First-principles data

compound & symmetry & functional & result & observed \\
\hline
Au$_4$In$_2$Sn & No. 166 & r²SCAN & mean Bader basin volume (Au) 24.5 Å³; mean Bader basin volume (In) 18.4 Å³; mean Bader basin volume (Sn) 19.9 Å³ & - \\
GePb$_3$Sn$_2$Te$_6$ & No. 12 & r2SCAN+rVV10 & volume 32 Å³ per atom & - \\
cesium uranyl nitrate & No. 167 & r2SCAN shifted to the HSE06 gap & onset of direct absorption at 1 per μm 4.95 eV; theoretical onset above band gap 0.00 eV; onset of direct absorption at 10 per μm 5.50 eV; direct absorption at 589 nm 0.00 per μm; efficiency of an ideal solar cell 0.5 μm thick by direct absorption 0.0 % & - \\
BCCoPu & No. 129 & r²SCAN & resistivity times mean free path along worst axis 34.1 ×10⁻¹⁶ Ω m²; spin polarisation of current -46 % & - \\
Ge$_3$La & No. 166 & r²SCAN & interband ε2 (3 eV) 16; interband ε2 (5 eV) 7.7 & - \\
nickel & - & r²SCAN & volume 11 Å³ per atom & volume 10.94 Å³/atom (293 K, diffraction) \\
C$_7$H$_{12}$N$_4$O$_3$S & No. 4 & HSE06 & theoretical least direct gap 4.22 eV; theoretical band gap with spin-orbit coupling 4.22 eV & - \\
Ba$_3$Mg$_7$Zn$_2$ & No. 166 & r²SCAN & mean Bader charge (Ba) 0.97 e; mean Bader charge (Mg) 0.30 e; mean Bader charge (Zn) -2.52 e & - \\
selenium & No. 20 & r2SCAN+rVV10 & bulk modulus 14 GPa & Se (phase not stated): bulk modulus 9.1 GPa (298 K, isothermal) \\
Ag$_2$F$_8$LiPb & No. 1 & r2SCAN shifted to the HSE06 gap & refractive index at long wavelengths 2.05; electronic permittivity 4.19; refractive index at 589 nm 1.51; birefringence at long wavelengths 0.581; birefringence at 589 nm 0.415; onset of direct absorption at 1 per μm 1.30 eV & - \\
AsCe$_6$Mg$_{23}$ & No. 225 & r²SCAN & interband ε2 (3 eV) 11; interband ε2 (5 eV) 3.2 & - \\
BrCl$_3$Fr$_4$ & No. 65 & r2SCAN + spin-orbit coupling & valence spin splitting 0.00 meV; valence spin splitting coefficient α 0.00 eV Å; conduction spin splitting 0.00 meV; conduction spin splitting coefficient α 0.00 eV Å & - \\
Pd$_9$TiZn$_2$ & No. 123 & r²SCAN & reflectance (450 nm) 58 %; reflectance (550 nm) 69 %; reflectance (633 nm) 68 %; reflectance (650 nm) 67 % & - \\
F$_6$KLiPd & No. 149 & r²SCAN & electron mass (in the ab plane) 18 m_e; electron mass (along c) 23 m_e & - \\
Ni12ZnAs3 & P4/mmm & r²SCAN & states at the Fermi level per eV per atom of its element (Ni 3d) 0.73; states at the Fermi level per eV per atom of its element (Zn 3d) 0.005; states at the Fermi level per eV per atom of its element (As 4s) 0.031; states at the Fermi level per eV per atom of its element (As 4p) 0.31 & - \\
LiO$_8$ & No. 166 & r²SCAN & field gradient Vzz (Li) -0.11 ×10²¹ V/m²; field gradient's asymmetry (Li) 0.00; quadrupole coupling size (Li) 0.107 MHz; highest NQR line (Li) 0.053 MHz & - \\
Yb2Ni12As7 & P-6 & r²SCAN & states at the Fermi level per eV per atom of its element (Yb 5d) 0.53; states at the Fermi level per eV per atom of its element (Yb 4f) 0.78; states at the Fermi level per eV per atom of its element (Ni 3d) 0.82; states at the Fermi level per eV per atom of its element (As 4s) 0.030; states at the Fermi level per eV per atom of its element (As 4p) 0.44 & - \\
AcRb$_2$Se$_4$U & No. 10 & r2SCAN+rVV10 & formation energy -1.8 eV per atom & - \\
As$_3$Co$_2$Pd$_4$ & No. 38 & r²SCAN & volume 14 Å³ per atom & - \\
Cl$_9$K$_3$MgMn$_2$ & No. 164 & r2SCAN+U+rVV10 & nearest neighbours (Mg–Cl) 2.47 Å; nearest neighbours (Mn–Cl) 2.50 Å; nearest neighbours (K–Cl) 3.52 Å & - \\
C$_6$H$_5$N$_3$O & No. 14 & r2SCAN+rVV10 & energy above hull 166 meV/atom; cohesive energy 5.19 eV/atom; density 1.57 g/cm³ & - \\
Ge$_3$Sc$_{10}$Si$_3$ & No. 189 & r²SCAN & interband ε2 (3 eV) 13; interband ε2 (5 eV) 9.2 & - \\
rock-salt calcium telluride & No. 225 & r2SCAN + spin-orbit coupling & r2SCAN gap with the coupling 1.64 eV & optical gap 4.1 eV \\
FO$_3$TeY & No. 11 & r²SCAN & hole mass (along a) 0.89 m_e; hole mass (normal to the ab plane) 4.9 m_e; hole mass (along b) 21 m_e & - \\
RhCu3Al6 & P3m1 & r²SCAN & interband ε2 (3 eV) 20; interband ε2 (5 eV) 6.9 & - \\
Cd$_2$CrF$_8$Li & No. 65 & r2SCAN+U & electron density of states mass 1.3 m_e; effective density of conduction states at 300 K 3.6e+19 per cm³; distance to the next conduction band of its spin 0.49 eV; distance to the conduction bottom of the other spin 0.23 eV; hole mass 12 m_e; hole density of states mass 7.1 m_e & - \\
Cu3NiO6 & Cmmm & r2SCAN+U & site moments (Ni) -1.31 μB & - \\
Ga$_2$Sn$_2$Ti$_5$ & No. 14 & r²SCAN & nearest neighbours (Ga–Ga) 2.54 Å; nearest neighbours (Ti–Ga) 2.54 Å; nearest neighbours (Ti–Sn) 2.70 Å & - \\
LaCeN2I & P21/m & r2SCAN + spin-orbit coupling & valence spin splitting 0.00 meV; valence spin splitting coefficient α 0.00 eV Å; conduction spin splitting 0.00 meV; conduction spin splitting coefficient α 0.00 eV Å & - \\
As$_2$CuMg$_2$O$_8$ & No. 2 & r²SCAN & elastic constant (C24) 6.6 GPa; elastic constant (C25) 13.0 GPa; elastic constant (C26) -15.2 GPa; elastic constant (C34) 24.5 GPa; elastic constant (C35) 20.7 GPa; elastic constant (C36) -9.6 GPa & - \\
Ti$_2$VZn & No. 123 & r²SCAN & largest spin moment within a sphere 1.97 μB & - \\
CsLaTe$_2$ & No. 166 & r2SCAN+rVV10 & electron density of states mass 1.4 m_e; effective density of conduction states at 300 K 4e+19 per cm³; distance to the next conduction band 0.95 eV; hole mass 0.81 m_e; hole density of states mass 1.5 m_e; effective density of valence states at 300 K 4.8e+19 per cm³ & - \\